FeV (Pm-3m); rSCAN (remark: doubtful); mean atomic volume: 13 Å^3/atom [expt.: volume 12.32 Å³/atom (diffraction)]
PtTe (R-3m), +2.4% uniaxial strain along [1-100]; r2SCAN+D3(BJ); mean atomic volume: 23 Å^3/atom [expt.: unstrained PtTe (R-3m): volume 22.65 Å³/atom (diffraction)]
MoZn2Al (P4/mmm, No. 123); r2SCAN+rVV10; mean atomic volume: 14 Å^3/atom
Pd5AgS (P4/mmm); HISS; mean atomic volume: 15 Å^3/atom
ZrCoNiZn (F-43m, No. 216), uniaxial strain ε = +1% along [111]; MS-B86bl; mean atomic volume: 14 Å^3/atom
Cd3ZnS3Te (P3m1), +1.5% biaxial strain in the (0001) plane; r2SCAN; mean atomic volume: 27 Å^3/atom
Mo3AlGa2Sb3 (Fmm2), -2.4% biaxial strain in the (100) plane; HSE06; mean atomic volume: 16 Å^3/atom
NiPt2Co (P4/mmm, No. 123); HSE12; mean atomic volume: 14 Å^3/atom
SrHfN2 (P4/nmm, No. 129); SCAN+rVV10; mean atomic volume: 16 Å^3/atom
Ti6Ge2Si (P-62m, No. 189); MACE-MPA-0 (machine-learned potential); mean atomic volume: 16 Å^3/atom
Ti6Sn2O (Fm-3m, No. 225); PBEsol+U; mean atomic volume: 17 Å^3/atom
MoCd4 (Im-3m); PBEsol; mean atomic volume: 26 Å^3/atom
V2Co (I4/mcm, No. 140); PET-OMat-S (machine-learned potential); mean atomic volume: 13 Å^3/atom
SrB2ZrS3O3 (P1, No. 1); HSE06; mean atomic volume: 17 Å^3/atom
WGe2 (I4/mmm), +2% biaxial strain in the (001) plane; r2SCAN; mean atomic volume: 16 Å^3/atom
TiSiC2 (P3m1, No. 156); PET-MAD-S 1.6 (machine-learned potential); mean atomic volume: 12 Å^3/atom
AgSb (Amm2, No. 38); SevenNet-l3i5 (machine-learned potential) (remark: doubtful: it relaxed to a cell whose proportions differ from the given one's by over 8%); mean atomic volume: 23 Å^3/atom
Ba2CaMgN8 (C2, No. 5); PET-OMat-S (machine-learned potential); mean atomic volume: 17 Å^3/atom
Ca2BiNbO6 (C2/m, No. 12); MACE-MPA-0 (machine-learned potential); mean atomic volume: 14 Å^3/atom
ordered In0.2Al0.8P (R3m, No. 160), at 1.5 GPa; PET-OMAD-S (machine-learned potential); mean atomic volume: 21 Å^3/atom
AlB3PNAs2 (Cm, No. 8); PBEsol; mean atomic volume: 13 Å^3/atom
AgCu2VSe4 (P-42m, No. 111); r2SCAN+SOC; mean atomic volume: 24 Å^3/atom
SbGaAlAs3 (C2221); PBEsol; mean atomic volume: 25 Å^3/atom
ordered InAs0.8Sb0.2 (I-4, No. 82); GFN1-xTB (tight binding); mean atomic volume: 29 Å^3/atom
stannous telluride (R-3m, No. 166), biaxially strained by +0.75% in the (0001) plane; optPBE-vdW; mean atomic volume: 36 Å^3/atom [expt.: unstrained SnTe (Fm-3m): volume 31.55 Å³/atom (diffraction)]
ordered Cd0.75Hg0.25S (R3m, No. 160); r2SCAN; mean atomic volume: 26 Å^3/atom
YPdGe2 (R-3m, No. 166); r2SCAN; mean atomic volume: 19 Å^3/atom
HfTi2PtS8 (C2/m); HSE06; mean atomic volume: 21 Å^3/atom
PdAgSn4 (P4/mmm); mBEEF; mean atomic volume: 24 Å^3/atom
MoPtCu (P-6m2, No. 187); HSE06; mean atomic volume: 14 Å^3/atom
HfAu3S4 (P-43m, No. 215); vdW-DF2; mean atomic volume: 31 Å^3/atom
Hf2RuN3 (I4/mmm, No. 139); LDA; mean atomic volume: 11 Å^3/atom